DFT results

We ran rigid-ion Morse (force field) on Ge2 O6 Ti1 (C222) (external pressure of 2.5 GPa) and found that its volume is 17.4 Å³ per atom.
When Ba1 O6 Sr1 Zr2 (Fm-3m) is calculated with PET-OMat-S (machine-learned potential), the volume is 14.9 Å³ per atom.
When Ni1 P1 S3 (C2/m) is calculated with PBE+D3(BJ), the volume is 17.6 Å³ per atom.
When ScIn2AlO6 (R3) is calculated with DFT (PBEsol), the volume is 11.3 Å³ per atom.
When B1 In1 N2 (P-6m2) is calculated with rev-vdW-DF2, the volume is 12.9 Å³ per atom.
We ran DFT (PBEsol) on As2 Ni4 Ti1 (P4_2/mnm) (+3% uniaxial deformation along [110]) and found that its volume is 12.6 Å³ per atom.
When Sr2NbPbO6 (P4/mmm) is calculated with MACE-MPA-0 (machine-learned potential), the volume is 15.4 Å³ per atom.
We ran DFT (PBE) on Ag1 Bi1 Br6 Cs2 (Fm-3m) and found that its volume is 37.7 Å³ per atom.
When Ge1 Ni2 Si1 (Pmm2) (+2% uniaxial deformation along [100]) is calculated with WC, the volume is 12.2 Å³ per atom.
We ran SevenNet-l3i5 (machine-learned potential) on Mn1 Te2 Zn1 (Pmmm) ((010) plane strained biaxially by +2.25%) and found that its volume is 24.5 Å³ per atom.
When Pb3 S1 Te2 (P-3m1) is calculated with DFT (r2SCAN), the volume is 31.9 Å³ per atom.
We ran DFT (PBEsol) on Cl1 F6 K2 Pb1 (Fm-3m) and found that its volume is 20.9 Å³ per atom.
When Hf1 N4 Ti1 Zr2 (C2/m) (+2% uniaxial deformation along [001]) is calculated with PET-MAD-S 1.6 (machine-learned potential), the volume is 11.5 Å³ per atom.
We ran DFT (r2SCAN) on Ge1 O8 Si2 Sn1 (P3m1) and found that its volume is 20.3 Å³ per atom.
When SiGe (I212121) is calculated with DFT (r2SCAN), the volume is 21.3 Å³ per atom.
We ran PET-OMAD-S (machine-learned potential) on As1 Nb3 P2 (C2) ((001) plane strained biaxially by +0.8%) and found that its volume is 16.3 Å³ per atom.
When Al1 Ga1 N1 P1 (Cm) ((010) plane strained biaxially by -3%) is calculated with PET-MAD-S 1.6 (machine-learned potential), the volume is 14.4 Å³ per atom.
When Pb1 Se1 Sn1 Te1 (R3m) (external pressure of 2 GPa) is calculated with PET-OMAD-S (machine-learned potential), the volume is 28.6 Å³ per atom.
When Ga1 In3 S6 (R3) ((0001) plane strained biaxially by +3%) is calculated with revTPSS, the volume is 22.0 Å³ per atom.
When rock-salt ZrO (Fm-3m) is calculated with MS2, the volume is 11.8 Å³ per atom. Measurements on it find a volume of 12.33 Å³/atom (diffraction).
We ran PBE+U on Cr3 Na1 O12 V4 (P1) and found that its volume is 10.5 Å³ per atom.
We ran PBEsol+U on Cu1 I4 Na3 (R-3m) (external pressure of 1 GPa) and found that its volume is 28.5 Å³ per atom.
When tetragonal perovskite SrRuO3 (I4/mcm) ((001) plane strained biaxially by +1.5%) is calculated with DFT (PBEsol), the volume is 12.1 Å³ per atom. Measurements on unstrained SrRuO3 (Pnma) find a volume of 12.08 Å³/atom (diffraction).
When MgCd2ZnSe4 (P1) is calculated with PBE+D3(BJ), the volume is 27.0 Å³ per atom.
We ran MACE-MPA-0 (machine-learned potential) on C2 Ge1 Si2 Sn1 (P3m1) and found that its volume is 16.0 Å³ per atom.
When A-site-ordered perovskite CaCu3Ru4O12 is calculated with LAK (remark: doubtful: the cell isn't fully relaxed), the volume is 10.6 Å³ per atom. Measurements on CaCu3Ru4O12 (Im-3) find a volume of 10.25 Å³/atom (diffraction).
We ran MACE-MPA-0 (machine-learned potential) on B2 C2 Hg1 Li1 (P-3m1) (remark: doubtful: it relaxed to a cell whose proportions differ from the given one's by over 8%) and found that its volume is 11.9 Å³ per atom.
We ran PET-OMat-S (machine-learned potential) on Sn1 Ti2 (P6_3/mmc) ((0001) plane strained biaxially by +0.5%) and found that its volume is 18.6 Å³ per atom. As measured, unstrained Sn1 Ti2 (P63/mmc) has a volume of 17.81 Å³/atom (diffraction).
When fluorite-type SnO2 (Fm-3m) is calculated with MACE-MPA-0 (machine-learned potential), the volume is 11.0 Å³ per atom. Experiment gives SnO2 (P42/mnm) a volume of 11.92 Å³/atom (diffraction).
When Ge2 Si1 Sn1 (Cm) (+1.5% uniaxial deformation along [100]) is calculated with GFN1-xTB (tight binding), the volume is 25.7 Å³ per atom.
When LiNbSe3 (R-3c) is calculated with DFT (PBE), the volume is 23.2 Å³ per atom.
We ran DFT (PBE) on B2 CoAl ((001) plane strained biaxially by -0.5%) and found that its volume is 11.5 Å³ per atom.